{"compound": "intermetallic Sc2Pt3Zn", "space_group": "Cmmm", "method": "r2SCAN", "formation energy [eV per atom]": -1.08}
{"compound": "manganese cobalt gallium carbide Mn4Co3GaC", "space_group": "P4/nmm", "method": "r2SCAN", "formation energy [eV per atom]": -0.12}
{"compound": "manganese gallium germanide MnGaGe", "space_group": "P4/nmm", "method": "r²SCAN+rVV10", "volume [Å³ per atom]": 15.4}
{"compound": "sodium nickelate", "space_group": "Pna2_1", "method": "r²SCAN+U", "volume [Å³ per atom]": 13.0, "experiment": "NaNiO2 (C2/m): volume 9.98 Å³/atom (diffraction)"}
{"compound": "Co6S7", "space_group": "R3m", "method": "r2SCAN", "density [g/cm³]": 4.47, "energy above competing phases [meV/atom]": 172, "cohesive energy [eV/atom]": 4.13, "states at Fermi level [per eV per atom]": 0.43}
{"compound": "Ti2Co3Si", "space_group": "R-3m", "method": "r2SCAN", "density [g/cm³]": 6.89, "energy above competing phases [meV/atom]": 108, "cohesive energy [eV/atom]": 5.19, "states at Fermi level [per eV per atom]": 0.70}
{"compound": "YSi", "space_group": "Fm-3m", "method": "PBE", "density [g/cm³]": 3.95, "energy above competing phases [meV/atom]": 385, "cohesive energy [eV/atom]": 4.85, "states at Fermi level [per eV per atom]": 0.89, "experiment": "YSi (BCr type, Cmcm): density 4.54 g/cm³"}
{"compound": "NaLaHgF6", "space_group": "P3", "method": "r²SCAN+rVV10", "formation energy [eV per atom]": -3.24}
{"compound": "Hg2WO4", "space_group": "C2/c", "method": "r2SCAN", "density [g/cm³]": 9.39, "energy above competing phases [meV/atom]": -29, "cohesive energy [eV/atom]": 4.39}
{"compound": "rhodium ruthenium sulfide RhRuS3", "space_group": "R32", "method": "PBE", "net magnetic moment [μB per atom]": 0.00}
{"compound": "zinc indium aluminum oxide Zn2InAlO5", "space_group": "P6_3mc", "method": "r2SCAN", "shear modulus [GPa]": 62, "Young's modulus [GPa]": 166}
{"compound": "B1 F6 K1 Rb2", "space_group": "Fm-3m", "method": "HSE06", "net magnetic moment [μB per atom]": 0.00}
{"compound": "stannite copper cobalt germanium sulfide", "method": "r2SCAN", "density [g/cm³]": 4.43, "energy above competing phases [meV/atom]": -8, "cohesive energy [eV/atom]": 3.98, "experiment": "density 4.36 g/cm³ (tetragonal, from X-ray lattice parameters)"}
{"compound": "vacancy-ordered double perovskite rubidium hexabromoplatinate", "method": "HSE06", "calculated least direct gap [eV]": 2.10}
{"compound": "lithium aluminum disulfide", "space_group": "I-42d", "method": "HSE06", "calculated band gap [eV]": 4.56}
{"compound": "lithium manganese ruthenium bromide LiMnRuBr6", "space_group": "P312", "method": "r²SCAN+U+rVV10", "density [g/cm³]": 4.94}